Relaxed structures from a DFT study of AlN (P63mc) with Sn on 2.78% of the Al sites (1.3×10²¹ cm⁻³); periodic array of neutral dopants, at the undoped r2SCAN lattice

They can include metastable forms, forms that only their symmetry keeps from distorting, and reference structures, such as a clean host or a free molecule. Many lattices were held, and may come from another functional.

A doped cell (35 Al, 36 N and 1 Sn atoms, net moment 1 μB), relaxed in r2SCAN on the undoped crystal's lattice:
72
Lattice="4.6606 -8.0724 0 -9.3212 0 0 0 0 -9.9581" pbc="T T T"
Al -1.527 -6.282 -9.952
Al 1.524 -6.284 -9.955
Al -6.223 -3.567 -9.951
Al -3.097 -3.566 -9.951
Al 0.001 -3.587 -9.951
Al -7.752 -0.916 -9.952
Al -4.661 -0.898 -9.954
Al -1.573 -0.919 -9.954
Sn -4.676 -6.296 -9.89
N 0.001 -3.587 -8.056
N -4.66 -0.897 -8.055
N -1.559 -6.284 -8.048
N 1.562 -6.284 -8.049
N -6.204 -3.59 -8.047
N -3.114 -3.59 -8.048
N -7.764 -0.886 -8.047
N -1.555 -0.886 -8.049
N -4.653 -6.271 -7.641
Al 0.001 -7.178 -7.465
Al -1.555 -4.485 -7.465
Al 1.557 -4.485 -7.466
Al -6.211 -1.792 -7.463
Al -3.109 -1.791 -7.465
Al 0.001 -1.79 -7.466
Al -3.07 -7.194 -7.366
Al 3.078 -7.192 -7.371
Al -4.658 -4.44 -7.363
N 0 -7.178 -5.572
N -1.551 -4.483 -5.57
N 1.553 -4.482 -5.571
N -6.211 -1.792 -5.57
N -3.109 -1.792 -5.572
N 0.001 -1.796 -5.572
N -3.068 -7.197 -5.485
N 3.071 -7.196 -5.489
N -4.66 -4.439 -5.483
Al -4.659 -6.277 -5.015
Al -1.53 -6.27 -4.962
Al 1.532 -6.27 -4.966
Al -6.231 -3.572 -4.959
Al -3.089 -3.572 -4.959
Al 0.001 -3.587 -4.975
Al -7.763 -0.92 -4.961
Al -4.66 -0.897 -4.972
Al -1.557 -0.92 -4.965
N -4.662 -6.281 -3.079
N -1.532 -6.263 -3.082
N 1.529 -6.263 -3.087
N -6.236 -3.577 -3.079
N -3.085 -3.578 -3.079
N 0 -3.588 -3.073
N -7.77 -0.923 -3.081
N -4.661 -0.897 -3.069
N -1.552 -0.927 -3.087
Al -3.083 -7.189 -2.562
Al 3.077 -7.193 -2.57
Al -4.66 -4.461 -2.558
Al 0 -7.174 -2.475
Al -1.549 -4.482 -2.481
Al 1.549 -4.483 -2.482
Al -6.215 -1.795 -2.474
Al -3.106 -1.795 -2.475
Al -0.001 -1.799 -2.483
N -2.958 -7.257 -0.69
N 2.937 -7.272 -0.708
N -4.658 -4.327 -0.683
N -0.004 -7.179 -0.578
N -1.554 -4.485 -0.576
N 1.555 -4.486 -0.578
N -6.213 -1.796 -0.577
N -3.112 -1.798 -0.578
N -0.001 -1.792 -0.578
